AlC3NS2Cl5 (P-1): theory against experiment

### Volume
| source | value | notes |
|---|---|---|
| r²SCAN+D4 | 21.99 Å³/atom | calculated |
| DFT-LDA | 19.99 Å³/atom | calculated |
| PET-MAD-S 1.6+D3(BJ) (machine-learned potential) | 21.81 Å³/atom | calculated |
| HSE06+D3(BJ) | 21.68 Å³/atom | calculated |
| rVV10 | 21.64 Å³/atom | calculated |
| r²SCAN+D3(BJ) | 21.85 Å³/atom | calculated |
| HSE06+D3 | 23.07 Å³/atom | calculated |
| PET-OMAD-S+D3(BJ) (machine-learned potential) | 20.55 Å³/atom | calculated |
| r²SCAN+rVV10 | 21.59 Å³/atom | calculated |
| measured | 22.63 Å³/atom | 293 K, diffraction |